First-principles data

orthorhombic Sc$_{3}$P$_{2}$ (No. 62) was studied in phonons alone in r2SCAN, at 300 K, where its mean free path of electrons at 300 K in r2SCAN, with any correction for spin-orbit coupling equals 5.1 nm and its phonon-limited resistivity at 300 K in r2SCAN, with any correction for spin-orbit coupling equals 66.59 μΩ cm. Within the Boltzmann equation for a metal (on r2SCAN's electron-phonon coupling, with PBEsol's spin-orbit correction), Zr2CSb (P63/mmc) is found to have a mean free path of electrons at 300 K in r2SCAN, with any correction for spin-orbit coupling of 4.9 nm, a phonon-limited resistivity at 300 K in r2SCAN, with any correction for spin-orbit coupling of 28.17 μΩ cm, a resistivity at 300 K of a square wire 8 nm wide in r2SCAN, with any correction for spin-orbit coupling of 37.6 μΩ cm, a Drude lifetime of the electrons at 300 K of 7.57 fs, a ratio of the highest to the lowest resistivity by direction in r2SCAN, with any correction for spin-orbit coupling of 1.46 and a phonon-limited resistivity at 300 K along the best direction in r2SCAN, with any correction for spin-orbit coupling of 25.20 μΩ cm. alpha-Nb$_{2}$C (No. 62) was studied in phonons alone in r2SCAN, at 300 K, where its mean free path of electrons at 300 K in r2SCAN, with any correction for spin-orbit coupling equals 12.2 nm and its phonon-limited resistivity at 300 K in r2SCAN, with any correction for spin-orbit coupling equals 36.11 μΩ cm. Within phonons alone in r2SCAN, at 300 K, Zr3Cu4Si2 (P-62m) is found to have a mean free path of electrons at 300 K in r2SCAN, with any correction for spin-orbit coupling of 4.9 nm and a phonon-limited resistivity at 300 K of 77.33 μΩ cm. Within phonons alone in r2SCAN, at 300 K, monoclinic SrCu$_{2}$As$_{2}$ (No. 12) is found to have a mean free path of electrons at 300 K in r2SCAN, with any correction for spin-orbit coupling of 8.8 nm and a phonon-limited resistivity at 300 K of 38.08 μΩ cm. Experimentally, SrCu2As2 (I4/mmm) has a resistivity of 54 μΩ cm (in the basal plane, 300 K, four-probe ac). hexagonal NbB$_{2}$ was studied in phonons alone in r2SCAN, at 300 K, where its mean free path of electrons at 300 K in r2SCAN, with any correction for spin-orbit coupling equals 6.6 nm and its phonon-limited resistivity at 300 K equals 9.95 μΩ cm. In the lab, NbB2 (P6/mmm) shows a resistivity of 32 μΩ cm (AlB2 type, 298 K). Ti3NiAl2N (Fd-3m) was studied in phonons alone in r2SCAN, at 300 K, where its mean free path of electrons at 300 K in r2SCAN, with any correction for spin-orbit coupling equals 6.4 nm and its phonon-limited resistivity at 300 K in r2SCAN, with any correction for spin-orbit coupling equals 69.31 μΩ cm. Within phonons alone in r2SCAN, at 300 K, tetragonal Sc$_{10}$Al$_{4}$O$_{3}$ (No. 139) is found to have a mean free path of electrons at 300 K in r2SCAN, with any correction for spin-orbit coupling of 3.7 nm and a phonon-limited resistivity at 300 K of 81.10 μΩ cm.